First-principles data

compound; space group; case; method; remark; net magnetic moment μ [μB per atom]; lab value
Cs2LiCoF6; R-3m; -; PBE0; -; 0.30; -
(110) CrFeNiCu surface; P4mm, #99; 6.9 Å thick film; DFT (PBE); doubtful; 0.78; -
Tl2VCS; P-6m2, #187; -; HSEsol; -; 0.20; -
CuC2N2S2; P-1, #2; two-dimensional (2D) nanosheet, 1 ML; PBE+D3(BJ); "not the ground state; doubtful"; 0.13; -
MnBi2S2Te2; R3m, #160; two-dimensional (2D) nanosheet, layer count 2; DFT-LDA; -; 0.71; -
TiSi; -; thin film exposing the (001) face, about 10 Å thick, with copper in place of the outermost silicon; DFT (PBEsol); -; 0.15; -
Mn2As; -; thin film exposing the (100) face, ~7 Å thick; PW91; -; 1.74; -
AuCuFe2Bi2; -; thin film exposing the (001) face, about 8 Å thick, with antimony in place of the outermost bismuth; DFT (PBEsol); -; 0.96; -
(11-20) NiAs-type CrSb surface; -; 8.0 Å thick film; DFT (r2SCAN); -; 1.55; -
(010) Ir5CoAl6 surface; Cmmm, #65; 19.1 Å thick film; DFT (PBE); -; 0.03; -
BaSrCuO3; Pmmn; (100) surface, 7.4 Å film; hybrid DFT (HSE06); doubtful; 0.14; -
L12 Fe3Pt; -; -; DFT (PBEsol); -; 2.07; saturation moment per atom 2.2 μB (Cu3Au (L1_2) type, ordered, extrapolated to 0 K, magnetization)
Tl2FeGeTe4; I-42m; (100) surface, 12.3 Å film; DFT (PBE); -; 0.50; -
Ni; -; thin film exposing the (10-10) face, about 9 Å thick, with gold in place of the outermost nickel; DFT (PBE); -; 0.45; -
(11-20) CdMnSe2 surface; R3m, #160; 6.4 Å thick film; DFT (PBEsol); -; 1.25; -
(010) FeCoB2 surface; Pmc21, #26; 3.9 Å thick film; DFT (PBEsol); -; 0.76; -
WFe2Al; Fm-3m; (110) surface, 8.3 Å film; DFT (PBE); not the ground state; 0.22; -
TiFe3N; Pm-3m; -; rSCAN; doubtful; 1.00; -
Mn4CoIr3Si4; Pm, #6; -; r2SCAN+rVV10; -; 1.23; -
full-Heusler CrCo2Al; -; -; WC; -; 0.75; saturation moment per atom 0.388 μB (at 4.2 or 5 K)
FeB; I41/amd, #141; -; DFT (PBEsol); -; 0.68; FeB (Pnma): saturation moment per atom 0.549 μB (powder, magnetometry)
FeCoNi; -; thin film exposing the (010) face, slab thickness of about 9 Å, surface indexed in the ordered cell; DFT (r2SCAN); -; 1.82; -
Co; Fm-3m; (111) surface, 18.3 Å film; RPBE; -; 1.70; -
InCr3O4Cl4; Fmm2, #42; -; rev-vdW-DF2; -; 0.75; -